{"compound": "tetragonal Pb2TiO4", "space_group": "I4/mmm", "method": "GW (G0W0@PBEsol)", "calculated lowest direct band-gap energy E_dir [eV]": 2.889}
{"compound": "Ni2CuSn", "space_group": "F-43m", "system": "at 4.5 GPa", "observed": "Ni2CuSn (Fm-3m) at ambient pressure: volume = 13.05 Å³/atom (diffraction)", "method": "PBEsol", "volume [Å³ per atom]": 12.6}
{"compound": "TaMoSe4", "space_group": "P-6m2", "system": "-1.2% uniaxial strain along [1-100]", "method": "PBE+D3(BJ)", "average lateral strain [%]": 0.248}
{"compound": "orthorhombic GeSe", "space_group": "Pnma", "system": "using the GeS cell parameters", "observed": "unstrained GeSe (orthorhombic, Pnma): band gap = 1.16 eV", "method": "TPSS", "calculated electronic band gap [eV]": 0.31}
{"compound": "rhombohedral FeAg", "space_group": "R-3m", "system": "+0.8% isotropic strain within the (10-10) plane", "method": "MACE-MPA-0 (machine-learned potential)", "volume [Å³ per atom]": 15.2}
{"compound": "In2PAs", "space_group": "R3m", "method": "PBE", "remark": "doubtful", "single-crystal elastic constant C44 [GPa]": 24.34, "Hill-averaged Poisson ratio": 0.283, "Vickers hardness H_V from an empirical formula [GPa]": 4.089, "longitudinal wave velocity of the polycrystalline aggregate [km s⁻¹]": 4.245, "isotropic aggregate V_S [km s⁻¹]": 2.333, "Θ_D (elastic) [K]": 255.0}
{"compound": "cubic YHg", "space_group": "Pm-3m", "observed": "volume = 24.96 Å³/atom (diffraction)", "method": "WC", "volume [Å³ per atom]": 24.7}
{"compound": "tetragonal SnCdS2", "space_group": "P4/mmm", "system": "uniaxial strain ε = +1% along [100]", "method": "PET-OMAD-S (machine-learned potential)", "E(ε) − E(0) [meV per atom]": 0.395, "axial stress under uniaxial loading (tensile positive) [GPa]": 0.587}
{"compound": "Ga4PAs3", "space_group": "Amm2", "system": "+1.5% biaxial strain in the (001) plane", "method": "PBEsol", "lowest q = 0 optical phonon frequency ν_opt (minus sign if imaginary) [cm-1]": 61.45}
{"compound": "YV2Fe5Co5", "space_group": "Imm2", "method": "PBE", "magnetization M [μB per atom]": 1.03}
{"compound": "osbornite (TiN)", "observed": "plasma energy = 7 eV", "method": "PBEsol", "density of states within about 0.2 eV of the Fermi energy [states/eV per atom]": 0.405, "Fermi velocity averaged over the Fermi surface [10⁵ m/s]": 7.283, "orientationally averaged unscreened plasma frequency [eV]": 7.863, "orientationally averaged ρλ figure of merit [10⁻¹⁶ Ω m²]": 5.951}
{"compound": "tetragonal Pb2ZrSnO6", "space_group": "P4mm", "method": "AM05", "average electron effective mass [mₑ]": 0.37}
{"compound": "NbW", "space_group": "P4/nmm", "method": "PW91", "density of states within about 0.2 eV of the Fermi energy [states/eV per atom]": 0.637}
{"compound": "tetragonal Sr2TiRuO6", "space_group": "P4/mmm", "system": "+1.2% isotropic strain within the (100) plane", "method": "PET-OMat-S (machine-learned potential)", "volume [Å³ per atom]": 12.5}
{"compound": "tetragonal BaFe2As2", "space_group": "I4/mmm", "system": "+1% isotropic strain within the (001) plane", "observed": "unstrained BaFe2As2 (I4/mmm): volume = 20.43 Å³/atom (293 K, diffraction)", "method": "MS2", "volume [Å³ per atom]": 19.1}
{"compound": "orthorhombic Ta2O5", "space_group": "Pmmn", "system": "uniaxial strain ε = +1.5% along [010]", "observed": "unstrained Ta2O5 (phase not stated): band gap = 3.85 eV (crystalline)", "method": "HSE06@PBE", "remark": "doubtful: the cell may not be fully relaxed", "calculated electronic band gap [eV]": 4.00}
{"compound": "wurtzite AlSb", "space_group": "P63mc", "observed": "AlSb (F-43m): band gap = 1.58 eV (indirect)", "method": "rSCAN", "calculated electronic band gap [eV]": 1.38}
{"compound": "rhombohedral Sc2In2AlN5", "space_group": "R3m", "system": "+1.6% isotropic strain within the (0001) plane", "method": "PBEsol", "ε_zz (z normal to the (0001) plane) [%]": -0.765}
{"compound": "Pb2TiSnO6", "space_group": "P4/mmm", "method": "PBEsol", "lattice constant a [angstrom]": 4.010, "cell parameter along the c axis [angstrom]": 7.967, "ρ [g/cc]": 8.774, "mean NN distance [angstrom]": 2.131, "shortest Pb nearest-neighbour distance [angstrom]": 2.769, "longest Pb–X distance (X = first-shell neighbor) [angstrom]": 2.884}
{"compound": "rhombohedral Li2HCl", "space_group": "R-3m", "system": "uniaxial strain ε = +2% along [1-100]", "method": "MACE-MPA-0 (machine-learned potential)", "volume [Å³ per atom]": 13.4}
{"compound": "Ta5Fe2Co3C5", "space_group": "Pmmn", "method": "PBE", "lattice constant a [angstrom]": 3.224, "b-axis lattice constant [angstrom]": 16.68, "cell parameter along the c axis [angstrom]": 5.814}
{"compound": "GaGe2SbS5", "system": "sheet", "method": "PBE", "remark": "doubtful", "electron affinity [eV]": 4.48}
{"compound": "orthorhombic Nb2V3Mo3", "space_group": "Pmm2", "method": "r2SCAN", "density of states within about 0.2 eV of the Fermi energy [states/eV per atom]": 0.997}
{"compound": "orthorhombic Ga2NAs", "space_group": "Pmn21", "method": "PBEsol+D3(BJ)", "density of states within about 0.2 eV of the Fermi energy [states/eV per atom]": 0.036}
{"compound": "monoclinic CaMn4BiO7", "space_group": "C2", "method": "PBE+U", "lattice constant a [angstrom]": 9.037, "b-axis lattice constant [angstrom]": 9.133, "cell parameter along the c axis [angstrom]": 6.366, "β angle of the conventional unit cell [°]": 134.5}
{"compound": "tetragonal Cs2CuPBr6", "space_group": "P4/mmm", "method": "SevenNet-l3i5 (machine-learned potential)", "shear modulus (VRH average) [GPa]": 13.96, "VRH Young's modulus [GPa]": 34.82, "single-crystal elastic constant C11 [GPa]": 55.11, "single-crystal elastic constant C12 [GPa]": 15.99, "single-crystal elastic constant C13 [GPa]": 11.80, "single-crystal elastic constant C33 [GPa]": 28.64}
{"compound": "zinc blende SiC", "system": "uniaxial strain ε = +3.6% along [110]", "observed": "unstrained SiC (3C, F-43m): band gap = 2.36 eV (298 K)", "method": "GW (G0W0@PBE)", "calculated electronic band gap [eV]": 1.84}
{"compound": "GeSi2", "space_group": "I-4m2", "system": "-2% uniaxial strain along [001]", "method": "GFN1-xTB (tight binding)", "remark": "without LO-TO splitting", "top zone-centre optical mode [cm-1]": 439}
{"compound": "rhombohedral Fe4PtNi2", "space_group": "R-3m", "method": "PBE", "magnetization M [μB per atom]": 1.85}
{"compound": "MgHg2STe2", "space_group": "P3m1", "method": "MACE-MPA-0 (machine-learned potential)", "volume [Å³ per atom]": 33.0}
{"compound": "2H-AlN", "system": "+0.75% isotropic strain within the (0001) plane", "observed": "unstrained AlN (P63mc): volume = 10.43 Å³/atom (diffraction)", "method": "SevenNet-l3i5 (machine-learned potential)", "volume [Å³ per atom]": 10.7}
{"compound": "Mg2Cd2ZnHgTe6", "space_group": "C2", "system": "+1% biaxial strain in the (100) plane", "method": "CHGNet 0.3.0 (machine-learned potential)", "volume [Å³ per atom]": 34.6}